Computed values

Within a learned potential, on a structure that the potential relaxed and DFT didn't, tetragonal Ca2ScAs2 [P4/mbm] is found to have a volume by a learned potential, on a structure that it relaxed and DFT didn't of 23.73 Å³ per atom, a formation energy by a learned potential, on a structure that it relaxed and DFT didn't of -1.117 eV per atom and an energy above rivals by a learned potential, on a structure that it relaxed and DFT didn't of 178 meV per atom. Within LAK, rhombohedral Na2Li2SrP2 [R-3m] is found to have a density of 2.40 g/cm³ and an energy above competing phases of 1 meV/atom. Within r²SCAN+rVV10, orthorhombic FeBrF [Cmmm] is found to have a volume of 17.2 Å³/atom. Within r2SCAN, tetragonal CaCo2As2 [I4/mmm] is found to have a net magnetic moment of 0.33 μB/atom. Cs2H17 [P3] was studied in evGW0, where its computed band gap equals 5.86 eV. Within r2SCAN, cubic FeVO4 [F-43m] is found to have a density of 2.06 g/cm³ and a cohesive energy of 5.57 eV/atom. Experimentally, FeVO4 (P-1) has a density of 3650 kg/m³. Within r2SCAN, tetragonal Sc2NiAl2Si4 [I4/mmm] is found to have a volume of 16.4 Å³/atom. Within r2SCAN, orthorhombic TlBiF6 [Pmn21] is found to have a bulk modulus of 74 GPa. Within HSE06, rhombohedral Ba3Tm4O9 [R3] is found to have a formation energy of -3.36 eV/atom. Within r2SCAN, cubic ScAgSn [F-43m] is found to have a volume of 24.2 Å³/atom. When ScAgSn (P-62m) is measured, the volume is 20.94 Å³/atom (293 K, diffraction). monoclinic CuUO4 [P21/c] was studied in r2SCAN, where its net magnetic moment equals 0.00 μB/atom. Within r²SCAN+U, rhombohedral Mg2AlCr3O8 [R-3m] is found to have a formation energy of -2.80 eV/atom. Within r²SCAN+U, CuFe7O12 [C2] is found to have a largest atomic moment of 3.90 μB, a magnetisation of 0.38 T and a lead of parallel spins over the best other order of -187 meV per magnetic atom. Within r2SCAN, tetragonal YMn4Sn2 [P42/mnm] is found to have a density of 6.48 g/cm³, an energy above competing phases of 0 meV/atom, a cohesive energy of 3.64 eV/atom and a states at Fermi level of 0.44 per eV per atom. hexagonal Zr5Ge3 [P63/mcm] (spin-paired calculation) was studied in r2SCAN, where its density equals 7.04 g/cm³, its cohesive energy equals 5.89 eV/atom and its states at Fermi level equals 0.42 per eV per atom. Measurements on Zr5Ge3 (Mn5Si3 type, P63/mcm) find a density of 7.29 g/cm³ (x-ray density). tetragonal LiMgAlF6 [P42nm] was studied in HSE06, where its computed band gap equals 10.09 eV.